Calculated properties

Task: estimate the r²SCAN+rVV10 result for Ca₄GeBr₄ (#12).
Answer: electron band mass 0.51 m0

Q: What does r²SCAN+rVV10 give for K₂UPu₂Se₆ (#12)?
A: The energy above the convex hull is 18 meV/atom, the cohesive energy of the solid is 4.60 eV/atom, the calculated density is 5.99 g cm⁻³ and the heat of formation with spin-orbit effects included is -1.725 eV/atom.

Q: What does r²SCAN+rVV10 give for C6H10NO5P (P-1)?
A: The cell volume per atom is 8.6 Å3/atom.
Measurements on it find a volume of 9.30 Å³/atom (293 K, diffraction).

Q: What does DFT-r2SCAN give for Au2NbGa (P4/mmm)?
A: The cell volume per atom is 17.1 Å3/atom.

Task: estimate the DFT-r2SCAN result for Ba4AuN (Cmcm).
Answer: modulus of rigidity (G) 6.6 GPa, Young's modulus 17.2 GPa, Poisson's ratio σ 0.31, calculated density 5.00 g cm⁻³, bulk modulus under hydrostatic loading 14.5 GPa and AU 0.44

Q: What does DFT-r2SCAN give for Al₂O₃ (#6)?
A: The hole mass 13° off the a-axis is 7.5 m0, the b-axis hole effective mass is 7.8 m0 and the hole eff. mass (13° from ab-plane normal) is 11 m0.

Q: What does DFT-r2SCAN give for LaNi₂GaSn (#129)?
A: The width of the energy range where the principal components of Re ε differ in sign is 0.00 eV and the ⟨ε2^inter⟩ (800–2500 nm) is 26.

Q: What does DFT-r2SCAN give for Nb2VSe4 (C2/m)?
A: The Vzz at the Nb nucleus is -2.22 ×10²¹ V/m², the electric field gradient asymmetry η at the niobium nucleus is 0.35, the size of the Nb NMR quadrupolar coupling CQ is 17.2 MHz, the highest Nb NQR frequency is 2.83 MHz, the Vzz at the V nucleus is 0.49 ×10²¹ V/m² and the electric field gradient asymmetry η at the vanadium nucleus is 0.84.

Task: estimate the DFT-r2SCAN result for Ce(PO₄)Cl (#12).
Answer: cell volume per atom 15.2 Å3/atom

Task: estimate the DFT-r2SCAN result for CaEu₂TeO₆ (#148).
Answer: absolute local spin moment on Eu including SOC 6.70 μ_B and total spin mag. moment incl. SO coupling 13.94 μB per formula unit

Q: What does DFT-r2SCAN give for Ag₃Au₄Ga (#71)?
A: The mean atoms-in-molecules (AIM) basin volume for Ag is 16.6 Å³, the mean atoms-in-molecules (AIM) basin volume for Au is 19.0 Å³ and the mean atoms-in-molecules (AIM) basin volume for Ga is 13.0 Å³.

Q: What does r²SCAN shifted to the HSE06 gap give for CaEu₃Nb₂O₉ (#164)?
A: The long-wavelength refractive index is 2.26, the high-frequency dielectric constant is 5.12, the optical constant n at 589 nm is 2.63, the long-wavelength Δn is 0.147, the birefringence (λ = 589 nm) is 0.193 and the direct absorption edge (α = 1 μm⁻¹) is 1.72 eV.